Computed values

cubic FeRu2Si (Fm-3m), at the lattice parameters of Ru2GeSi
functional: DFT (PBE)
net magnetization: 1.0 μB per atom

cubic Co7Fe9 (Pm-3m), -2.4% [110] uniaxial strain, lateral dimensions fixed
functional: DFT (PBE)
net magnetization: 2.3 μB per atom

tetragonal CoF3K (P4/mmm), uniaxial [110] strain of +0.8%
functional: DFT (PBEsol)
net magnetization: 0.0 μB per atom

cubic AlCMn3 (Pm-3m), at a pressure of 10 GPa
functional: DFT (r2SCAN)
net magnetization: 1.7 μB per atom
measured: AlCMn3 (Pm-3m) at ambient pressure: saturation moment per atom 0.726 μB (powder, 77 K, Faraday balance)

cubic O3PbV (Pm-3m)
functional: LDA+U
remark: doubtful
net magnetization: 0.2 μB per atom

cubic Co4NbTi (F-43m)
functional: WC
net magnetization: 0.0 μB per atom

tetragonal BCo3Ge (I4/mcm)
functional: DFT (PBE)
net magnetization: 0.0 μB per atom

cubic CoNi2Pd (F-43m)
functional: LAK
net magnetization: 0.9 μB per atom

monoclinic Fe4O15Sr6Y2 (C2)
functional: PBE+U
net magnetization: 0.0 μB per atom

monoclinic Br3Cl3Cs2Cu2 (Cm)
functional: DFT (PBE)
net magnetization: 0.2 μB per atom

trigonal CoFe5Se6 (P-3m1), uniaxial [11-20] strain of -0.75%
functional: DFT (PBE)
net magnetization: 1.1 μB per atom

cubic AgMn (Pm-3m), at the lattice parameters of CdAg
functional: DFT (r2SCAN)
net magnetization: 2.2 μB per atom

monoclinic CuF4Na2 (P2_1/c)
functional: PBE+D3(BJ)
net magnetization: 0.1 μB per atom

FeCo4 (I4/mmm)
functional: DFT-LDA
net magnetization: 1.7 μB per atom
measured: Fe0.2Co0.8 (alloy): saturation moment per atom 1.95 μB

MoFeCo3Cu3 (P-4m2)
functional: DFT (PBE)
net magnetization: 0.6 μB per atom

orthorhombic CrFe2O4 (Imma)
functional: DFT (PBEsol)
net magnetization: 0.3 μB per atom
measured: CrFe2O4 (spinel, Fd-3m): saturation moment per atom 0.292 μB (10 K)